First-principles data

Cd2ScGe (P4/mmm, no. 123), with the lattice vectors of Mg2ScGe by DFT (LDA) → theoretical Eg 0.00 eV
MgGeSe3 (R-3, no. 148) by DFT-HSE06 → volume 22.3 Å³/atom
Zn2YSnN (P4/mmm, no. 123) by DFT-r2SCAN → density of states within about 0.2 eV of the Fermi energy 0.121 states/eV per atom, directionally averaged bare plasma frequency 3.500 eV, intraband plasma energy for polarisation parallel to the basal plane 3.928 eV, c-axis Drude plasma frequency 2.429 eV, product of resistivity and electron mean free path, averaged over directions 36.68 10⁻¹⁶ Ω m², product of resistivity and electron mean free path in the ab plane 29.27 10⁻¹⁶ Ω m²
InGa3PSb3 (P3m1, no. 156), uniaxial strain ε = -2% along [1-100] by DFT-PBEsol → density of states within about 0.2 eV of the Fermi energy 0.089 states/eV per atom, strain-induced change in total energy 2.403 meV/atom, tension-positive uniaxial stress -1.409 GPa
FeB2 (P6/mmm, no. 191) by DFT-PBEsol → volume 7.1 Å³/atom [measured: volume = 8.12 Å³/atom (diffraction)]
InGa3Al3N7 (R3m, no. 160) by DFT-PBEsol → volume 11.5 Å³/atom
MgTi2C (R3m, no. 160) by PET-OMat-S (machine-learned potential) → volume 15.5 Å³/atom
antiperovskite Gd3AlC, -3.6% equibiaxial strain in (001), other strain components zero by DFT-HSE06 → theoretical Eg 0.00 eV
CoSnCl4F2 (P-1, no. 2) by LDA+U → net magnetic moment μ 0.38 μB per atom
Hf2TiNi (P4mm, no. 99) by DFT-PBEsol → volume 17.1 Å³/atom
FeSi-type RuGe, uniaxial ε_[111] = +2%, ε⊥ = 0 by DFT (LDA) (remark: doubtful: the gap is so narrow that the bands may be crossed or inverted) → theoretical Eg 0.08 eV [measured: unstrained RuGe (B20 cubic, P213): band gap = 0.15 eV (ceramic, electrical resistivity)]
IrPtGe4 (P4/mmm, no. 123) by DFT-r2SCAN → lowest optical phonon frequency at Γ (imaginary shown as negative) 94.06 cm^-1
SrCd2Br5Cl (Cm) by DFT-r2SCAN → static εr 6.6
CsLiTeBrCl5 (P1, no. 1) by DFT (LDA) → E_mix (ref. CsLiTeCl6 and CsLiTeBr6, both P312) -2.650 meV/atom
TiIrRuCu (Pmmm, no. 47) by DFT-HSE06 → density of states within about 0.2 eV of the Fermi energy 0.603 states/eV per atom, Fermi velocity averaged over the Fermi surface 4.660 10⁵ m/s
Na2LaO6I (R-3, no. 148), (11-20)-plane biaxial strain: +2% by HSE06+BSE (remark: doubtful) → ground-state direct-exciton binding energy 1.569 eV, index of refraction n at a wavelength of 589 nm accounting for electron-hole attraction 1.914
Y2RuAl (P4/mmm) by DFT-PBEsol (remark: without LO-TO splitting) → highest optical phonon frequency at Γ 237 cm^-1
Rb2Cu2SeTe (P-6m2) by WC → ΔHf -0.58 eV/atom
WRu2Ni (P4/mmm, no. 123), uniaxial strain ε = -1% along [001] by r²SCAN+rVV10 → density of states within about 0.2 eV of the Fermi energy 0.507 states/eV per atom, Fermi velocity averaged over the Fermi surface 5.130 10⁵ m/s, strain-induced change in total energy 0.952 meV/atom, tension-positive uniaxial stress -2.452 GPa
Pb5HgTe6 (C2/m) by DFT-r2SCAN → mean distance between the mercury site and the 6 closest atoms 3.142 angstrom
Sc2AgGa3 (Pmm2, no. 25), pressurized to 8 GPa by DFT-r2SCAN → volume 16.7 Å³/atom
BaSr2NiS3O (C2/c) by GAM → net magnetic moment μ 0.25 μB per atom
Mg2Cd5STe6 (R3m, no. 160), (0001)-plane biaxial strain: +2.4% by DFT-PBEsol → strain-induced change in total energy 7.979 meV/atom, avg. in-plane stress (+ = tension) 1.615 GPa
K4Na2Li2Te3Se (Fmm2, no. 42) by DFT-r2SCAN → ΔHf -1.24 eV/atom
CsCl-type RhIn (Pm-3m) by OFR2 → volume 16.3 Å³/atom [measured: volume = 16.32 Å³/atom (diffraction)]
CaScCu2Pb2 (P-3m1, no. 164), (0001)-plane biaxial strain: +0.5% by SevenNet-0 (machine-learned potential) → strain-induced change in total energy 0.439 meV/atom, avg. in-plane stress (+ = tension) 0.622 GPa
rock-salt InP (Fm-3m, no. 225), (110)-plane biaxial strain: -1% by DFT-HSE06 (remark: without LO-TO splitting) → highest optical phonon frequency at Γ 177 cm^-1 [measured: unstrained InP (zincblende, F-43m): highest zone-centre phonon = 308.2 cm⁻¹ (4.2 K, quoted from earlier work)]
Sn2Bi2Te2S3 (Cm, no. 8) by AM05 (remark: doubtful: the cell and its end members may not have kept one structure) → E_mix (ref. Sn2Bi2Te5 and Sn2Bi2S5, both Cm) 36.38 meV/atom
In3WTe2 (I4/mmm, no. 139) by DFT-r2SCAN → density of states within about 0.2 eV of the Fermi energy 0.606 states/eV per atom
MgZn4S4Se (Imm2, no. 44) by r²SCAN+rVV10 (remark: doubtful: it includes the strain energy of another functional's geometry) → ΔHf -1.11 eV/atom
In2Si2O7 (C2/m), +2% uniaxial strain along [001] by PET-MAD-S 1.6 (machine-learned potential) → lowest optical phonon frequency at Γ (imaginary shown as negative) 108.1 cm^-1
Th3P4-type Hf3N4, uniaxial strain ε = -1.5% along [110] by LC-ωPBE → theoretical Eg 6.73 eV [measured: unstrained Hf3N4 (cubic (c-Hf3N4), I-43d): band gap = 1.8 eV]